When hexagonal TiN (P-6m2, hexagonal) is calculated with OFR2, the atomic volume is 9.7 Å^3/atom. Experiment gives TiN (Fm-3m) a volume of 9.51 Å³/atom (diffraction).
We ran rev-vdW-DF2 on cubic B4AsN3 (P-43m, cubic) and found that its atomic volume is 7.8 Å^3/atom.
When rhombohedral InCu3O2 (R-3m, rhombohedral) (under an applied pressure of 5 GPa) is calculated with DFT-PBEsol, the atomic volume is 14.3 Å^3/atom.
We ran PET-OMAD-S (machine-learned potential) on CdZn6O7 (R3m) and found that its atomic volume is 12.3 Å^3/atom.
When AgAl3As2Se2 (P-4m2) is calculated with MS0, the atomic volume is 23.9 Å^3/atom.
We ran r2SCAN+D3(BJ)-ATM on hexagonal NaO (P-6m2, hexagonal) and found that its atomic volume is 12.3 Å^3/atom. In the lab, NaO (P-62m) shows a volume of 12.48 Å³/atom (diffraction).
When cubic Pd3Ge (Pm-3m, cubic) is calculated with revTPSS, the atomic volume is 14.5 Å^3/atom.
When ZrPdSn (P63mc) is calculated with DFT-PBEsol, the atomic volume is 19.6 Å^3/atom. In the lab, ZrPdSn (F-43m) shows a volume of 21.05 Å³/atom (diffraction).
We ran DFT-PBEsol on InAl2Ga2PAs4 (Cm) and found that its atomic volume is 23.2 Å^3/atom.
We ran DFT-r2SCAN on Zr2TiHfN4 (I4/mmm) and found that its atomic volume is 11.4 Å^3/atom.
When monoclinic Sr2MoO5 (C2, monoclinic) (under an applied pressure of 6 GPa) is calculated with DFT-r2SCAN, the atomic volume is 15.8 Å^3/atom.
We ran DFT-PBEsol on orthorhombic ScCoPtAg (Pmmm, orthorhombic) and found that its atomic volume is 14.9 Å^3/atom.
We ran DFT (LDA) on rhombohedral Li2TeBr6 (R-3, rhombohedral) and found that its atomic volume is 24.2 Å^3/atom.
We ran DFT-HSE06 on Hf4C2AsTe (P-6m2) and found that its atomic volume is 16.6 Å^3/atom.
We ran DFT-r2SCAN on tetragonal Ag2CdSnS4 (I-42m, tetragonal) and found that its atomic volume is 24.6 Å^3/atom.
We ran MACE-MPA-0 (machine-learned potential) on tetragonal CaMgSe2 (P4/mmm, tetragonal) and found that its atomic volume is 24.0 Å^3/atom.
We ran MACE-MPA-0 (machine-learned potential) on tetragonal SiGe (P-4m2, tetragonal) (uniaxially strained by +3% along [100]) and found that its atomic volume is 22.0 Å^3/atom.
We ran r2SCAN+SOC on Hf6NiGe2 (P-62m) (+0.5% uniaxial strain along [0001]) and found that its atomic volume is 18.9 Å^3/atom.
We ran GFN1-xTB (tight binding) on Ga6P3SbAs2 (Cm) and found that its atomic volume is 23.9 Å^3/atom.
We ran SevenNet-0 (machine-learned potential) on MgCd4O5 (I4/m) (+1% biaxial strain in the (100) plane) and found that its atomic volume is 13.0 Å^3/atom.
We ran vdW-DF3-opt2 on orthorhombic TiNbGaAl (Pmmm, orthorhombic) and found that its atomic volume is 15.9 Å^3/atom.
When scheelite-type ScVO4 (I4_1/a, tetragonal) is calculated with DFT-HSE06, the atomic volume is 10.4 Å^3/atom. When ScVO4 (I41/amd) is measured, the volume is 11.79 Å³/atom (296 K, diffraction).
We ran DFT-r2SCAN on CoPt2Ni (P2/m) and found that its atomic volume is 13.5 Å^3/atom.
When monoclinic Ti3NbAl4 (Pm, monoclinic) is calculated with r2SCAN-L, the atomic volume is 16.1 Å^3/atom.
We ran DFT-r2SCAN on rhombohedral CrIr3 (R-3m, rhombohedral) and found that its atomic volume is 13.8 Å^3/atom.
We ran DFT-PBEsol on trigonal CsTiO6I (P312, trigonal) and found that its atomic volume is 17.3 Å^3/atom.
We ran vdW-DF-cx on monoclinic YSc2In3Te6 (C2/m, monoclinic) and found that its atomic volume is 30.9 Å^3/atom.
We ran DFT-HSE06 on SrAgBi (I41md) (at 4 GPa) and found that its atomic volume is 29.3 Å^3/atom. In the lab, SrAgBi (P63/mmc) at ambient pressure shows a volume of 29.10 Å³/atom (diffraction).
When monoclinic Al6SbAsTe4 (C2/m, monoclinic) is calculated with BEEF-vdW, the atomic volume is 24.1 Å^3/atom.
We ran PET-OMat-S (machine-learned potential) on Ti2VC3 (P4/mmm) and found that its atomic volume is 9.8 Å^3/atom.
We ran DFT-PBEsol on Ba2Y2O5 (Ima2) and found that its atomic volume is 18.1 Å^3/atom.
When hexagonal ZrAuIn (P6_3/mmc, hexagonal) is calculated with MS0, the atomic volume is 20.1 Å^3/atom.